La2Ag2O5 (#12), (100) plane strained biaxially by -4.5%, remaining dimensions unchanged by DFT-PBEsol -> density of states within about 0.2 eV of the Fermi energy 0.261 states/eV per atom, strain energy Es 70.27 meV atom⁻¹, average in-plane stress (tensile positive) -18.73 GPa
Ga2AlAsSb2 (#119) by WC -> density of states within about 0.2 eV of the Fermi energy 0.369 states/eV per atom
SnSiGe2 (#156), under 6 GPa by DFT-PBEsol -> density of states within about 0.2 eV of the Fermi energy 0.127 states/eV per atom
Si2CGe (P3m1) by r2SCAN+SOC -> density of states within about 0.2 eV of the Fermi energy 0.183 states/eV per atom, Fermi velocity averaged over the Fermi surface 4.712 10⁵ m/s
Mo4WRu3 (#139) by LDA+SOC -> density of states within about 0.2 eV of the Fermi energy 1.399 states/eV per atom
MoSi2 (#123), with the lattice vectors of MoAl2 by HISS -> density of states within about 0.2 eV of the Fermi energy 0.531 states/eV per atom
face-centered cubic Ir, (111) in-plane biaxial strain of +0.8% by DFT-r2SCAN -> density of states within about 0.2 eV of the Fermi energy 0.909 states/eV per atom, Fermi velocity averaged over the Fermi surface 7.944 10⁵ m/s, directionally averaged bare plasma frequency 10.68 eV, unscreened plasma energy in the basal plane 10.68 eV, free-carrier plasma energy in the c direction 10.68 eV, orientation-averaged ρλ product 3.762 10⁻¹⁶ Ω m² [experiment: Ir (Fm-3m): product of resistivity and mean free path 3.8 10⁻¹⁶ Ω m² (film, 295 K, by Fuchs' model, Fuchs-Sondheimer fit of resistivity against thickness)]
MnFe2Co3 (#123) by DFT-HSE06 -> density of states within about 0.2 eV of the Fermi energy 0.223 states/eV per atom, spin polarization around the Fermi energy -11.55 %, maximum local spin moment 3.678 Bohr magnetons
Hf2RhCu (#123) by DFT-PBEsol -> density of states within about 0.2 eV of the Fermi energy 0.972 states/eV per atom, Fermi velocity averaged over the Fermi surface 3.573 10⁵ m/s
Nb4Mn (#87), (001) plane strained biaxially by +3%, remaining dimensions unchanged by AM05 -> density of states within about 0.2 eV of the Fermi energy 0.981 states/eV per atom
Ti6GaSn2 (#189) by HSE12s -> density of states within about 0.2 eV of the Fermi energy 0.626 states/eV per atom
cubic antiperovskite PdCu3N by DFT-PBEsol -> density of states within about 0.2 eV of the Fermi energy 0.097 states/eV per atom